Crystal & Symmetry & Method & Remark & Result & measured \\
\hline
shandite Co3Sn2S2 & - & vdW-DF2 & - & spin moment of Co 0.38 μB & ordered moment 0.269 μB (rhombohedral shandite-type kagome, for Co, 2 K, neutron powder diffraction) \\
rock-salt CoO & - & DFT-HSE06 & - & spin moment of Co 2.61 μB & ordered moment 3.8 μB (rock salt, for Co) \\
Sr2Co2O5 & Ima2 & HSEsol & - & spin moment of Co 2.91 μB; spin moment of O 0.28 μB & ordered moment 3.12 μB (for Co, give or take 0.13, the larger of two, on the octahedral site, at 10 K, by neutron diffraction, on a powder) \\
RbCoF3 & Pm-3m & optB88-vdW & - & spin moment of Co 2.50 μB & RbCoF3 (phase not stated): ordered moment 3 μB (for Co, 4.2 K) \\
Heusler Co2TiGa & - & r2SCAN0 & - & spin moment of Co 1.75 μB & - \\
L21 Co2VGa & - & OFR2 & - & spin moment of Co 0.96 μB; spin moment of V 0.19 μB & - \\
stannite Cu2CoSnS4 & - & DFT-PBE & - & spin moment of Co 1.95 μB & - \\
Co3Al2Si3O12 & Ia-3d & HSE06+D3 & D3 may have made this false & spin moment of Co 2.69 μB & - \\
L21 Co2FeGa & - & revTPSS & - & spin moment of Co 1.21 μB; spin moment of Fe 2.77 μB & - \\
beta-CoAl & - & RPBE & - & spin moment of Co 0.00 μB & - \\
inverse spinel CoGa2O4 & Imma & DFT-r2SCAN & - & spin moment of Co 2.54 μB & - \\